First-principles data

At the DFT-LDA level, Co2Ge2Si (space group P-3m1) shows a cell volume per atom of 12.5 Å³/atom.
At the GGA-PBEsol level, Mn2Fe4AlSn5 (space group Immm) shows a net spin moment of 0.91 μ_B/atom.
According to r²SCAN, CdZn3S2Se2 (space group Amm2) has a wavenumber of the lowest-lying optical phonon at the Brillouin zone centre (negative if imaginary) of 42.71 cm-1, an average ε∞ of 5.971 and a zero-frequency electronic refractive index (directional average) of 2.444.
According to rVV10, Ir2RhP3I5Cl (space group Cm) has a cell volume per atom of 25.7 Å³/atom.
According to PET-MAD-S 1.6 (machine-learned potential), ordered Zn0.5Hg0.5Se0.25Te0.75 (space group P3m1) (biaxial ε∥ = -2.4%, (10-10) plane) has a wavenumber of the lowest-lying optical phonon at the Brillouin zone centre (negative if imaginary) of 20.01 cm-1.
At the PET-OMAD-S (machine-learned potential) level, Cu2HgSiSe2Te2 (space group Fmm2) shows a cell volume per atom of 24.7 Å³/atom.
At the HSE level, YZrAs (space group P4/nmm) shows a bulk modulus of 99 GPa.
At the r2SCAN-L level, Pd3AgCu2 (space group P-3m1) shows an average DOS within approximately ±0.2 eV of the Fermi level of 0.468 states/eV per atom.
According to r2SCAN+D3(BJ), Cs2Sr2PBi (space group P4mm) has a cell volume per atom of 43.5 Å³/atom.
According to PET-MAD-S 1.6 (machine-learned potential), BaAg2Br8 (space group I422) (+2% [110] uniaxial strain, lateral dimensions fixed) (remark: doubtful: it relaxed to a cell whose proportions differ from the given one's by over 8%) has a wavenumber of the lowest-lying optical phonon at the Brillouin zone centre (negative if imaginary) of 20.23 cm-1.
According to r²SCAN, ZrZn (space group Pnma) has a cell volume per atom of 18.6 Å³/atom. When ZrZn (Pm-3m) is measured, the volume is 18.56 Å³/atom (diffraction).
According to r²SCAN, Ca3CdO4 (space group Pmmm) has an electron effective mass m* of 0.37 m_0.
At the GGA-PBEsol level, Pb3SnS2Se2 (space group Cmmm) shows a cell volume per atom of 26.6 Å³/atom.
According to SOGGA11, orthorhombic ZnGeN2 (space group Pna21) has a cell volume per atom of 11.3 Å³/atom. Measurements on it find a volume of 11.40 Å³/atom (diffraction).
At the HSE level, Mg2Pd2Al (space group Immm) (+0.5% axial strain in the [001] direction) shows a cell volume per atom of 17.5 Å³/atom.
At the r2SCAN+D3(BJ) level, Li2RaSnSe4 (space group I-42m) shows a hole eff. mass (directional harmonic avg.) of 0.806 m_0.
According to HSE, ordered ZnS0.25Se0.25Te0.5 (space group Cm) (+3% [010] uniaxial strain, lateral dimensions fixed) (remark: without LO-TO splitting) has a highest Γ-point phonon frequency of 285 cm-1.
According to GGA-PBEsol, SrLa2HfO6 (space group R-3) has a wavenumber of the lowest-lying optical phonon at the Brillouin zone centre (negative if imaginary) of 115.1 cm-1, an average ε∞ of 4.452, a zero-frequency electronic refractive index (directional average) of 2.110 and a Δn (ne − no) of -0.043.
At the BEEF-vdW level, NbCu2 (space group I4/mmm) (remark: without LO-TO splitting) shows a highest Γ-point phonon frequency of 210 cm-1.
At the GGA-PBEsol level, ordered Mg0.6Zn0.4Se (space group I-4m2) (+3% [110] uniaxial strain, lateral dimensions fixed) (remark: without LO-TO splitting) shows a highest Γ-point phonon frequency of 325 cm-1.
At the TM level, YScIn2N4 (space group P2/m) (biaxial ε∥ = +1.2%, (001) plane) shows a strain energy per atom of 3.950 meV/atom and a half-trace of the in-plane stress tensor (compression negative) of 4.390 GPa.
At the Stillinger-Weber (force field) level, Zn5S3Te2 (space group C2) shows a cell volume per atom of 23.3 Å³/atom.
At the r²SCAN level, ordered In0.2Al0.8P0.2As0.8 (space group R3m) shows a cell volume per atom of 23.4 Å³/atom.
According to HSE, HfAuZn2 (space group F-43m) has an average DOS within approximately ±0.2 eV of the Fermi level of 0.291 states/eV per atom and an average band velocity magnitude at EF of 8.190 10⁵ m/s.